| Formula | Symmetry | System | Theory | Result | experiment |
|---|---|---|---|---|---|
| MoReTe₄ | P-6m2 | - | rVV10 | unit cell dimension a 3.662 Å; c lattice constant 13.86 Å; density 8.175 g/cc; mean NN distance 2.753 Å; distance from molybdenum to the closest atom in its first coordination shell 2.777 Å; longest Mo bond length in the first coordination shell 2.777 Å | - |
| Ba3ZrTi2O9 | P4mm | - | DFT (PBEsol) | unit cell dimension a 4.053 Å; c lattice constant 12.14 Å; density 6.188 g/cc; mean NN distance 2.145 Å; distance from oxygen to the closest atom in its first coordination shell 1.870 Å; longest O bond length in the first coordination shell 2.068 Å | - |
| cinnabar-phase HgSe | P3121 | - | DFT (PBEsol) | unit cell dimension a 4.026 Å; c lattice constant 9.863 Å; density 10.06 g/cc; mean NN distance 2.777 Å; minimum distance from Hg to any other atom 2.777 Å | HgSe (F-43m): density = 8.25 g/cm³ (300 K) |
| rhombohedral barium titanate | - | biaxial ε∥ = -1.6%, (0001) plane | DFT (PBE) | unit cell dimension a 5.647 Å; c lattice constant 7.118 Å; density 5.909 g/cc; mean NN distance 2.057 Å; distance from titanium to the closest atom in its first coordination shell 1.873 Å; longest Ti bond length in the first coordination shell 1.873 Å | unstrained BaTiO3 (R3m): a = 5.654, c = 6.954 Å (diffraction); unstrained BaTiO3 (tetragonal, P4mm): density = 6000 kg/m³, or 6 g/cm³ |
| CdSn₂ZnO₄ | Imm2 | at p = 3 GPa | r2SCAN+rVV10 | unit cell dimension a 5.384 Å; cell parameter along the b axis 5.571 Å; c lattice constant 8.123 Å; density 6.533 g/cc; mean NN distance 2.079 Å | - |
| TiCrN₂ | P2/m | - | DFT (PBEsol) | unit cell dimension a 4.978 Å; cell parameter along the b axis 2.963 Å; c lattice constant 7.232 Å; density 5.973 g/cc; mean NN distance 2.033 Å; interaxial angle β in the conventional cell 91.30 ° | - |
| MnP-type zirconium monotelluride | Pnma | - | DFT (PBEsol) | unit cell dimension a 7.323 Å; cell parameter along the b axis 3.724 Å; c lattice constant 6.923 Å; density 7.698 g/cc; mean NN distance 2.849 Å; minimum distance from Zr to any other atom 2.849 Å | a = 7.391, b = 3.772, c = 6.943 Å (293 K, diffraction, on the paper's own axes) |
| Si₅C₃Ge₂ | P3m1 | - | DFT (PBEsol) | unit cell dimension a 3.063 Å; c lattice constant 16.69 Å; density 3.940 g/cc; mean NN distance 2.091 Å | - |
| Cd₆S₃Te₂Se | P31m | - | DFT (PBE) | unit cell dimension a 7.590 Å; c lattice constant 7.178 Å; density 5.123 g/cc; mean NN distance 2.629 Å | - |
| PrNi₂BGe | Cmcm | - | DFT (PBE) | unit cell dimension a 4.061 Å; cell parameter along the b axis 10.99 Å; c lattice constant 6.890 Å | - |
| AgNiHf₂F₁₁ | C2/m | - | PBE+U | unit cell dimension a 9.255 Å; cell parameter along the b axis 6.880 Å; c lattice constant 7.757 Å; interaxial angle β in the conventional cell 115.5 ° | - |
| cubic indium germanate | - | at p = 2 GPa | DFT (PBEsol) | unit cell dimension a 9.736 Å; density 7.009 g/cc; mean NN distance 1.948 Å; distance from germanium to the closest atom in its first coordination shell 1.888 Å; longest Ge bond length in the first coordination shell 1.888 Å; relative change in volume ΔV/V0 -0.916 % | - |
| Sc5AlN6 | C2/m | +1% biaxial strain in the (001) plane | DFT (PBE) | unit cell dimension a 13.88 Å; cell parameter along the b axis 3.180 Å; c lattice constant 6.263 Å; density 4.148 g/cc; mean NN distance 2.207 Å; distance from aluminum to the closest atom in its first coordination shell 2.176 Å | - |
| KBiHf₂O₆ | Pmm2 | at p = 10 GPa | DFT (PBEsol) | unit cell dimension a 3.996 Å; cell parameter along the b axis 8.135 Å; c lattice constant 4.082 Å; density 8.774 g/cc; mean NN distance 2.112 Å; distance from potassium to the closest atom in its first coordination shell 2.790 Å | - |
| BaPd2As2 | P4/mmm | - | DFT (r2SCAN) | unit cell dimension a 4.375 Å; c lattice constant 5.814 Å; density 7.460 g/cc; mean NN distance 2.741 Å | a = 4.346, c = 5.758 Å (CeMg2Si2 type) |
| In2Ga3AlAs6 | P1 | -2.4% biaxial strain in the (001) plane | DFT (r2SCAN) | unit cell dimension a 3.996 Å; cell parameter along the b axis 6.825 Å; c lattice constant 10.59 Å; density 5.359 g/cc; mean NN distance 2.445 Å; distance from gallium to the closest atom in its first coordination shell 2.409 Å | - |
| zinc-blende AlAs | F-43m | at 6 GPa | DFT (PBE) | unit cell dimension a 5.589 Å; density 3.876 g/cc; mean NN distance 2.420 Å; distance from arsenic to the closest atom in its first coordination shell 2.420 Å; longest As bond length in the first coordination shell 2.420 Å; relative change in volume ΔV/V0 -7.293 % | AlAs (zincblende, F-43m) at ambient pressure: a = 5.661 Å (298 K), density = 3.76 g/cm³ (calculated from lattice parameter) |
| tetragonal lead titanate | - | biaxial ε∥ = -2.4%, (001) plane | DFT (PBEsol) | unit cell dimension a 3.782 Å; c lattice constant 4.555 Å; density 7.724 g/cc; mean NN distance 1.978 Å; distance from lead to the closest atom in its first coordination shell 2.474 Å; longest Pb bond length in the first coordination shell 2.769 Å | unstrained PbTiO3 (P4mm): density = 7.9 g/cm³ (single crystal); unstrained PbTiO3 (tetragonal perovskite (E2_1), P4mm): a = 3.9, c = 4.14 Å |
| Ag₂LiScCl₆ | Fm-3m | at p = 6 GPa | DFT (PBE) | unit cell dimension a 9.380 Å; density 3.866 g/cc; mean NN distance 2.511 Å | - |
| Y₂Sc₃N₅ | C2/m | biaxial ε∥ = +1%, (100) plane | DFT (r2SCAN) | unit cell dimension a 10.95 Å; cell parameter along the b axis 3.342 Å; c lattice constant 8.199 Å; density 4.893 g/cc; mean NN distance 2.262 Å; distance from nitrogen to the closest atom in its first coordination shell 2.193 Å | - |
| KCaI₃ (potassium calcium iodide) | P4/mbm | - | DFT (r2SCAN) | unit cell dimension a 8.417 Å; c lattice constant 6.201 Å; density 3.477 g/cc; mean NN distance 3.230 Å | KCaI3 (Cmcm): density = 3.81 g/cm³ |
| GdPd | Cmcm | - | DFT (PBEsol) | unit cell dimension a 3.735 Å; cell parameter along the b axis 10.52 Å; c lattice constant 4.494 Å; density 9.923 g/cc; mean NN distance 2.894 Å; distance from gadolinium to the closest atom in its first coordination shell 2.912 Å | a = 3.736, b = 10.55, c = 4.548 Å (diffraction, on the paper's own axes) |
| Mn₂SbO₄ | P-1 | - | PBE+U | unit cell dimension a 6.225 Å; cell parameter along the b axis 6.277 Å; c lattice constant 6.433 Å | - |
| YIn2AlO6 | R3 | +1.6% uniaxial strain along [0001] | DFT (r2SCAN) | unit cell dimension a 5.367 Å; c lattice constant 14.61 Å; density 6.036 g/cc; mean NN distance 2.012 Å; distance from indium to the closest atom in its first coordination shell 2.112 Å; longest In bond length in the first coordination shell 2.311 Å | - |
| IrNi₃Si₄ | Pm | biaxial ε∥ = -1.5%, (010) plane | DFT (r2SCAN) | unit cell dimension a 5.116 Å; cell parameter along the b axis 3.421 Å; c lattice constant 5.697 Å; density 8.004 g/cc; mean NN distance 2.297 Å; distance from silicon to the closest atom in its first coordination shell 2.254 Å | - |
| RhIrO4 | Cmmm | +2% biaxial strain in the (100) plane | DFT (PBE) | unit cell dimension a 6.330 Å; cell parameter along the b axis 6.574 Å; c lattice constant 3.215 Å; density 8.916 g/cc; mean NN distance 1.985 Å; distance from iridium to the closest atom in its first coordination shell 1.943 Å | - |
| InCr₂VO₈ | C2/m | - | PBE+U | unit cell dimension a 9.003 Å; cell parameter along the b axis 5.567 Å; c lattice constant 7.696 Å; interaxial angle β in the conventional cell 92.50 ° | - |
| ZrTiO₂S₂ | Cmmm | - | DFT (PBEsol) | unit cell dimension a 6.718 Å; cell parameter along the b axis 8.721 Å; c lattice constant 3.134 Å; density 4.254 g/cc; mean NN distance 2.162 Å | - |
| SnSSe | P3m1 | - | r2SCAN+D3(BJ) | unit cell dimension a 3.743 Å; c lattice constant 30.41 Å; density 5.169 g/cc; mean NN distance 2.632 Å; distance from tin to the closest atom in its first coordination shell 2.593 Å; longest Sn bond length in the first coordination shell 2.689 Å | - |
| Pb₂ZrTaO₆ | P4/mmm | at p = 12 GPa | DFT (r2SCAN) | unit cell dimension a 5.710 Å; c lattice constant 4.032 Å; density 9.885 g/cc; mean NN distance 2.159 Å; distance from tantalum to the closest atom in its first coordination shell 1.967 Å; longest Ta bond length in the first coordination shell 2.016 Å | - |
| Al₄Se₃Te₃ | P2/m | biaxial ε∥ = +1%, (001) plane | PBE+D3(BJ) | unit cell dimension a 6.697 Å; cell parameter along the b axis 3.802 Å; c lattice constant 9.584 Å; density 4.952 g/cc; mean NN distance 2.583 Å; distance from selenium to the closest atom in its first coordination shell 2.456 Å | - |
| Au₉Ag₂CuIn₃ | P3m1 | at p = 6 GPa | DFT (PBE) | unit cell dimension a 4.510 Å; c lattice constant 16.65 Å; density 13.57 g/cc; mean NN distance 2.687 Å; distance from gold to the closest atom in its first coordination shell 2.544 Å; longest Au bond length in the first coordination shell 3.348 Å | - |